Computed values

Ba2AuIn3 (space group Cm), at 8 GPa; HSE06; calculated E_gap 0.00 eV
indium phosphide (space group P4_2/mnm, #136); PBEsol; calculated E_gap 0.71 eV [lab value: InP (zincblende, F-43m): band gap = 1.29 eV (300 K)]
Sr2CuInO3S (space group P4/nmm), +0.8% biaxial strain in the (001) plane; DSH; calculated E_gap 2.98 eV [lab value: unstrained Sr2CuInO3S (P4/nmm): band gap = 2.29 eV (powder, diffuse reflectance)]
chalcopyrite CuGaTe2 (space group I-42d), +1.5% uniaxial strain along [110]; HSE06; calculated E_gap 1.28 eV [lab value: unstrained CuGaTe2 (chalcopyrite, I-42d): band gap = 1.23 eV]
ordered W0.5Mo0.5Si (space group P4mm, #99); HSE06; calculated E_gap 0.00 eV
Pt4Cu (space group I4/mmm, #139); HSE06; calculated E_gap 0.00 eV
GaCl2Br (space group C2/m, #12), at 6 GPa; sX-LDA; calculated E_gap 4.63 eV
TiRuAl2 (space group Fm-3m); HSE06; calculated E_gap 0.00 eV
InAlN2 (space group R3m), +0.8% biaxial strain in the (10-10) plane; evGW0@r2SCAN; calculated E_gap 1.81 eV [lab value: Al0.5In0.5N (alloy, wurtzite, P63mc): optical gap = 2.56 eV (film, sputtered on sapphire, degenerate n-type 10^20-10^21 cm-3, Burstein-Moss shifted)]
Ga2Al4N5P (space group P3m1, #156), +1.5% biaxial strain in the (11-20) plane; HSE06; calculated E_gap 0.00 eV
Rb2CaPbO4 (space group P2/m); HSE06; calculated E_gap 2.47 eV
Na3AuO (space group Pm-3m); BEEF-vdW; calculated E_gap 1.07 eV
Ta2NiAl3 (space group R-3m, #166); r2SCAN+rVV10; calculated E_gap 0.00 eV
ScReNi4 (space group F-43m, #216); HSE03; calculated E_gap 0.00 eV
Ti2NbSn (space group Ama2, #40), on the lattice of Ti2VSn; AM05; calculated E_gap 0.00 eV
SrYAu2Zn2 (space group C2/m); HSE06; calculated E_gap 0.00 eV